Calculated properties

DFT-r2SCAN predicts that Co3Fe (space group Pm-3m) has a V/N of 11.0 Å3/atom.

EAM (force field) gives CuAl5 (space group P4/mmm) a V/N of 14.8 Å3/atom.

PET-OMat-S (machine-learned potential) predicts that GePbRb2Se4Sn (space group Cm) has a V/N of 32.8 Å3/atom.

DFT-PBEsol gives Ag2BaTe2 (space group Pnma) a V/N of 28.8 Å3/atom.

DFT (LDA) predicts that GeSnTe3 (space group P-31m) has a V/N of 30.1 Å3/atom.

PET-OMAD-S (machine-learned potential) gives AlAs3BGa (space group Imm2) a V/N of 19.5 Å3/atom.

rVV10 predicts that Ag2AlCuSn (space group Fmm2) has a V/N of 19.1 Å3/atom.

rVV10 predicts that S4SnTe (space group Pmn21) has a V/N of 24.6 Å3/atom.

DFT-PBEsol predicts that BCa3Ir2 (space group C2/c) has a V/N of 21.4 Å3/atom.

DFT-HSE06 predicts that Zr3Ni4Ge2Si2 (space group Immm) has a V/N of 14.4 Å3/atom.

r2SCAN+rVV10 predicts that Fe2Nb2O7 (space group C2/m) has a V/N of 13.2 Å3/atom.

DFT-r2SCAN predicts that Al2Ga3InN6 (space group C2) has a V/N of 11.7 Å3/atom.

MACE-MPA-0+D3(BJ) (machine-learned potential) gives Sr4CaO5 (space group I4/m) a V/N of 16.4 Å3/atom.

DFT-PBEsol predicts that Bi3InTe4 (space group I4/mmm) has a V/N of 32.2 Å3/atom.

MACE-MPA-0 (machine-learned potential) predicts that Hf6P2Pt (space group P-62m) has a V/N of 18.6 Å3/atom.

DFT-HSE06 predicts that Ga4NbO16Ta3 (space group C2) has a V/N of 10.6 Å3/atom.

optPBE-vdW predicts that Zr2Ni2Li (space group P4/mbm) has a V/N of 17.0 Å3/atom.

MACE-MPA-0 (machine-learned potential) predicts that I6KLaLiNa (space group R3) has a V/N of 42.9 Å3/atom.

DFT-HSE06 predicts that Br6Cs2Ge (space group Fm-3m) has a V/N of 36.9 Å3/atom.

DFT (LDA) gives Y2Ir3Rh (space group R-3m) a V/N of 17.2 Å3/atom.

PET-MAD-S 1.6 (machine-learned potential) gives Pd2Sc3 (space group P4/mbm) a V/N of 19.7 Å3/atom.

DFT-PBEsol predicts that BaBiLi (space group P63/mmc) has a V/N of 32.2 Å3/atom.

r2SCAN+D3(BJ) gives Cu8P (space group I4/mmm) a V/N of 11.3 Å3/atom.

rigid-ion Morse (force field) gives ramsdellite-type O2Ti a V/N of 11.4 Å3/atom. Experiment gives it a volume of 11.43 Å³/atom (diffraction).